DFT results

Task: estimate the r2SCAN meta-GGA result for the (001) surface of Sc2Se3 [Fddd].
Answer: surface energy 0.48 J/m2

Task: estimate the r²SCANh result for CaBe8N6 [No. 174].
Answer: formation energy -1.11 eV/atom

Q: What does an optimally tuned hybrid (PBE-based) give for rubidium metatitanate (Rb2TiO3) [No. 64]?
A: The tuned share of exact exchange at short range is 25.4 % and the spread of the Wannier function that it's tuned on is 1.31 Å².

Q: What does r2SCAN meta-GGA give for interstitial He in HfNb3O6 [R-3]?
A: The change of the cell's net moment with one He atom added is 0.00 μB.

Q: What does r2SCAN meta-GGA give for Heusler Ni2TaAl?
A: The formation energy is -0.47 eV/atom.

Task: estimate the r2SCAN meta-GGA result for praseodymium cuprate (Pr2CuO4) [No. 64].
Answer: density 7.30 g/cm³ and energy above competing phases 28 meV/atom

Q: What does r²SCAN+D4 give for Ta4WSe2 [No. 139]?
A: The density is 13.57 g/cm³, the energy above competing phases is 31 meV/atom and the states at Fermi level is 0.58 per eV per atom.

Q: What does r²SCAN+rVV10 give for YTeBr [Pnma]?
A: The calculated band gap is 1.36 eV.

Task: estimate the r2SCAN meta-GGA result for EuAg8Hg15Ga8S32 [No. 81].
Answer: calculated band gap 0.00 eV

Task: estimate the r2SCAN meta-GGA result for a (01-12)-oriented TiVMo surface [No. 156].
Answer: surface energy 2.52 J/m2

Task: estimate the r2SCAN meta-GGA result for V5Ni2Ru [P-4m2].
Answer: magnetic moment 0.31 μB/atom

Task: estimate the HSE06 hybrid DFT result for double perovskite lanthanum zinc titanate.
Answer: calculated least direct gap 4.69 eV
In the lab, La2ZnTiO6 (P21/c) shows a band gap of 3.9 eV (powder, diffuse reflectance).